Calculated properties

(111) L12 TiPt3 surface, 11.3 Å thick film by GGA-PBEsol → vacuum work function 5.34 eV [measured: work function 5.02 eV (single crystal, (111) face, ultraviolet photoelectron spectroscopy)]
(111) 3C-Ag surface, 21.1 Å thick film by GGA-PBE → vacuum work function 4.44 eV [measured: work function 4.53 eV ((111) face, recommended value from a review of measurements)]
(010) CoNiGeSi surface (P21/m), 8.1 Å thick film by GGA-PBEsol → vacuum work function 4.65 eV
iron nickel boride FeNiB2 (P21/m), (010) face, 9.0 Å thick film by GGA-PBE (remark: doubtful) → vacuum work function 5.01 eV